With PBEsol, we obtain for rock-salt CaSe (Fm-3m) (+2.25% uniaxial strain along [001]) a Poisson's ratio (Hill) of 0.220, a longitudinal sound speed in the polycrystalline material of 4.922 km/s, an aggregate shear-wave velocity VS of 2.950 km/s and a Debye temperature ΘD from the average sound velocity of 329.4 K.
With PBEsol, we obtain for rock-salt BaO (external pressure of 3 GPa) a Poisson's ratio (Hill) of 0.311, a longitudinal sound speed in the polycrystalline material of 4.767 km/s, an aggregate shear-wave velocity VS of 2.499 km/s and a Debye temperature ΘD from the average sound velocity of 306.8 K. Measurements on BaO (Fm-3m) at ambient pressure find a Poisson's ratio of 0.297 (isotropic average of measured elastic constants). Measurements on BaO (NaCl type, Fm-3m) at ambient pressure find a Debye temperature of 291 K (from elastic constants). Measurements on BaO (rock salt, Fm-3m) at ambient pressure find a longitudinal speed of sound of 4.528 km/s (296 K, adiabatic, Hill average of single-crystal constants, ultrasonic pulse) and a transverse speed of sound of 2.476 km/s (296 K, adiabatic, Hill average of single-crystal constants, ultrasonic pulse).
Calculations on sphalerite-type CdTe with PBE yield a Poisson's ratio (Hill) of 0.329, a longitudinal sound speed in the polycrystalline material of 3.122 km/s, an aggregate shear-wave velocity VS of 1.578 km/s and a Debye temperature ΘD from the average sound velocity of 159.6 K. When it is measured, the Poisson's ratio is 0.4, the longitudinal speed of sound is 3.4 km/s (zincblende, 300 K), the transverse speed of sound is 1.7 km/s (zincblende, 300 K) and the Debye temperature is 158 K (sphalerite, best fit to thermal property data).
With PBEsol, we obtain for W (#229) a Poisson's ratio (Hill) of 0.307, a longitudinal sound speed in the polycrystalline material of 5.181 km/s, an aggregate shear-wave velocity VS of 2.736 km/s and a Debye temperature ΘD from the average sound velocity of 363.9 K. In experiments on W (Im-3m), the Poisson's ratio is 0.28 (bcc), the longitudinal speed of sound is 5320 m/s (bcc), the transverse speed of sound is 2.86 km/s (298 K) and the Debye temperature is 315 K (average value).
Calculations on GaCu2Ta (#225) with LDA yield a Poisson's ratio (Hill) of 0.425.
Calculations on NaCl-type CsH with PET-OMAD-S (machine-learned potential) yield a Poisson's ratio (Hill) of 0.213, a longitudinal sound speed in the polycrystalline material of 2.234 km/s, an aggregate shear-wave velocity VS of 1.349 km/s and a Debye temperature ΘD from the average sound velocity of 142.0 K.
With PBEsol, we obtain for B3 BeTe a Poisson's ratio (Hill) of 0.223, a longitudinal sound speed in the polycrystalline material of 4.746 km/s, an aggregate shear-wave velocity VS of 2.833 km/s and a Debye temperature ΘD from the average sound velocity of 332.8 K.
With LDA, we obtain for NaCl-type SrO a Poisson's ratio (Hill) of 0.246, a longitudinal sound speed in the polycrystalline material of 5.997 km/s, an aggregate shear-wave velocity VS of 3.482 km/s and a Debye temperature ΘD from the average sound velocity of 454.1 K. Experiment gives SrO (Fm-3m) a Poisson's ratio of 0.212 (300 K, Hill average of single-crystal elastic constants), a longitudinal speed of sound of 5.674 km/s (rock salt, single crystal, 300 K, Hill average from single-crystal constants, ultrasonic pulse), a transverse speed of sound of 3.43 km/s (300 K, Hill average of single-crystal elastic constants) and a Debye temperature of 437.8 K (rock salt, 298 K, from elastic constants, Hill average of single-crystal elastic constants, ultrasonic pulse).